crystal & symmetry & system & theory & result & lab value \\
\hline
zinc-blende CdTe & F-43m & +2% uniaxial strain along [001] & LDA & atomic volume 33.3 Å3/atom & unstrained CdTe (F-43m): volume = 34.01 Å³/atom (diffraction) \\
LaAg$_4$In & F$\bar{4}$3m, No. 216 & - & GGA-PBEsol & B$_0$ 92 GPa & - \\
YNiO$_3$ & R$\bar{3}$c, No. 167 & on the lattice of LaNiO3 & HSE & calculated VBM–CBM gap 0.00 eV & - \\
MgSc2Cd & P4/mmm & - & HSE & B$_0$ 61 GPa & - \\